First-principles data

formula  space group  case  functional  remark  maximum zone-center phonon frequency (no LO-TO splitting) [cm⁻¹]  expt.
fluorite-type cobalt disilicide  Fm3̄m, cubic  -0.5% axial strain in the [111] direction  GFN1-xTB (tight binding)  without LO-TO splitting  339  -
wurtzite InN  P63mc  -  PBEsol  without LO-TO splitting  560  InN (F-43m): highest zone-centre phonon = 457 cm⁻¹ (film, Raman scattering)
B1 sodium hydride  -  -  PBE  doubtful; without LO-TO splitting  535  highest zone-centre phonon = 500.3 cm⁻¹ (powder, zone-centre TO phonon)
Al2PSb  R3m  -1.5% biaxial strain in the (10-10) plane  LDA  without LO-TO splitting  436  -
Zn₂SnS₃  P3̄m1, trigonal  -  PET-OMat-S (machine-learned potential)  without LO-TO splitting  258  -
ScRuGe₂  Fm3̄m, cubic  -  SevenNet-0 (machine-learned potential)  without LO-TO splitting  195  -
rhombohedral KNbO3  R3m  at 2 GPa  PBEsol  without LO-TO splitting  565  KNbO3 (R3m) at ambient pressure: highest zone-centre phonon = 600 cm⁻¹ (A1(TO) frequency)
SnWO₅  Pmn2₁, orthorhombic  -  PET-OMat-S (machine-learned potential)  doubtful; without LO-TO splitting  932  -
Ge2SSe  R-3m  -  LDA  without LO-TO splitting  208  -
PtCuAl  F4̄3m, cubic  -  LDA  without LO-TO splitting  282  -
Cd7SSe3Te3  Cm  -  PET-OMat-S (machine-learned potential)  without LO-TO splitting  193  -
Cu2InScO4  P2/m  -  PBEsol  without LO-TO splitting  671  -
MoWSe₆  P4mm, tetragonal  -  PET-MAD-S 1.6 (machine-learned potential)  without LO-TO splitting  353  -
LaSc₂S₄I  P4/mmm, tetragonal  -  LDA  without LO-TO splitting  331  -
Ga3AlN4  P3m1  +2% biaxial strain in the (0001) plane  GFN1-xTB (tight binding)  without LO-TO splitting  513  -
ScZnInO₄  R3m, rhombohedral  -0.8% axial strain in the [112̄0] direction  SevenNet-l3i5+D3(BJ) (machine-learned potential)  without LO-TO splitting  603  -
PbZnSeTe  R3m, rhombohedral  -  PET-MAD-S 1.6 (machine-learned potential)  without LO-TO splitting  186  -
NiTiF₆  Fm3̄m, cubic  -  PBE  without LO-TO splitting  641  -
L12 Au₃Ni  Pm3̄m, cubic  at p = 4 GPa  PET-OMat-S (machine-learned potential)  without LO-TO splitting  172  -
BiSbTe₃  -  2D sheet, both in-plane lattice constants changed by +0.5%  MACE-MPA-0+D3(BJ) (machine-learned potential)  without LO-TO splitting  181  -
Th2Cu  I4/mcm  -  PET-OMat-S (machine-learned potential)  without LO-TO splitting  132  -
SnGeO4  Cmmm  -2% biaxial strain in the (001) plane  rigid-ion Morse (force field)  without LO-TO splitting  966  -
MoPtNi  Imm2  -  PET-OMat-S (machine-learned potential)  without LO-TO splitting  214  -
GaZnInO₄  R3m, rhombohedral  same cell size and shape as GaCdInO₄  SevenNet-0 (machine-learned potential)  without LO-TO splitting  506  -